Simulation summary

Within a search for surface states (r2SCAN), tetragonal ZnSrAsF (P4/nmm, No. 129) is found to have a calculated band gap of the surface at the semilocal level of 0.87 eV.
Within r2SCAN+rVV10, dolomite-type SrSnB2O6 (R-3, No. 148) is found to have a volume of 11.8 Å3/atom. As measured, it has a volume of 11.82 Å³/atom (diffraction).
monoclinic V2NiO6 (C2/m, No. 12) was studied in r2SCAN+U, where its formation energy per atom equals -2.10 eV per atom.
tetragonal Sn2InI5 (I4/mcm, No. 140) was studied in r2SCAN+rVV10, where its magnetization M equals 0.00 μB per atom.
Within G₀W₀@r2SCAN (with r2SCAN's spin-orbit coupling added), rhombohedral AlZnAsS (R3m, No. 160) is found to have a calculated lowest direct energy gap at the G0W0 level including spin–orbit interaction of 2.62 eV and a calculated energy difference between the lowest direct and fundamental quasiparticle gaps (G₀W₀ including spin–orbit coupling) of 0.00 eV.
Within r2SCAN+rVV10, tetragonal ordered Hg0.8Cd0.2Se (I-4m2, No. 119) is found to have an elongation of the Wulff shape of 1, a particle flatness (Wulff model) of 1.32, a Wulff area ratio A_{hkl}/A_total for the dominant form of 32 %, a ⟨γ⟩_Wulff of 0.323 J m⁻², a formation energy of a 5 nm nanoparticle of -0.250 eV per atom and an ECS sphericity of 0.91.
Within DFT (r2SCAN), monoclinic Mo2Ba4LiN7 (100) (P2/c, No. 13) (remark: perhaps lowered by a distortion) is found to have a specific surface energy of 0.79 J m⁻².
Within DFT (r2SCAN), tetragonal AlPtZr4 (110) (I422, No. 97) is found to have a specific surface energy of 1.86 J m⁻².
Within DFT (r2SCAN), cubic SnFeRu2 (Fm-3m, No. 225) is found to have a volume of 14.8 Å3/atom. Experimentally, it has a volume of 14.91 Å³/atom (diffraction).
RbO3 (P21) was studied in DFT (r2SCAN), where its volume equals 17.6 Å3/atom.
Within r2SCAN+rVV10, cubic Mg23Ba6 (Fm-3m, No. 225) is found to have a ρ of 2.64 g/cm^3, an energy relative to the most stable decomposition products of -2 meV/atom, a cohesive energy of the solid of 1.99 eV per atom and a DOS at E_F of 0.63 per eV per atom.
Within DFT (r2SCAN), orthorhombic NbTe3 (Cmcm, No. 63) is found to have a magnetization M of 0.00 μB per atom.
Within DFT (r2SCAN), tetragonal Zn4Ir2Li (I4/mmm, No. 139) is found to have a bulk modulus K of 143 GPa.
Within DFT (r2SCAN), rhombohedral Nb4Ti2Ba7O21 (R-3m, No. 166) is found to have a bulk modulus K of 125 GPa.
tetragonal Ag6GeO8Se (I41/amd, No. 141) was studied in DFT (r2SCAN), where its formation energy per atom equals -0.65 eV per atom.
double perovskite Ba2YBiO6 (Fm-3m) was studied in r2SCAN+rVV10, where its DOS effective mass of electrons m_de equals 1.07 m_e, its hole density-of-states effective mass equals 7.14 m_e, its minimum CB to CB+1 separation ΔE_min around the CBM equals 2.23 eV, its electron effective mass in the lightest direction equals 0.51 m_e, its m*_e along the heaviest axis equals 0.51 m_e and its energy of the lowest opposite-spin conduction state above the conduction band minimum equals 0.00 eV.
Within r2SCAN+rVV10, rhombohedral Bi2Au3Rb3 (R-3m, No. 166) is found to have a magnetization M of 0.00 μB per atom.
Within DFT (r2SCAN), RbC3O3 (C2/m) is found to have a volume of 14.0 Å3/atom. When RbC3O3 (C2/m) is measured, the volume is 13.95 Å³/atom (223 K, diffraction).
orthorhombic Al5Ru6W (Cmmm, No. 65) was studied in DFT (r2SCAN), where its volume equals 13.5 Å3/atom.
Cs2NiO2 (I4/mmm) (start: r²SCAN) was studied in spin-polarised G₀W₀@r2SCAN, where its energy of the lowest unoccupied d state above the CBM (G0W0 from r2SCAN) equals 0.00 eV.
tetragonal BaO2 was studied in hybrid DFT (HSE06), where its calculated electronic band gap equals 3.84 eV.
zircon-type LuAsO4 was studied in hybrid DFT (HSE06), where its calculated electronic band gap equals 6.03 eV.
Within DFT (PBEsol), β-Mg2Si is found to have a ⟨γ⟩_Wulff of 0.664 J m⁻², a Wulff area ratio A_{hkl}/A_total for the dominant form of 100 %, a particle flatness (Wulff model) of 1, an elongation of the Wulff shape of 1, an ECS sphericity of 0.85 and a formation energy of a 5 nm nanoparticle of -0.032 eV per atom.
Within DFT (r2SCAN), Ag in an interstitial position in orthorhombic Ta2MgN4 (Cmcm, No. 63) (remark: for that concentration alone, with the framework broken) is found to have an E_b of one added Ag atom of -3.89 eV.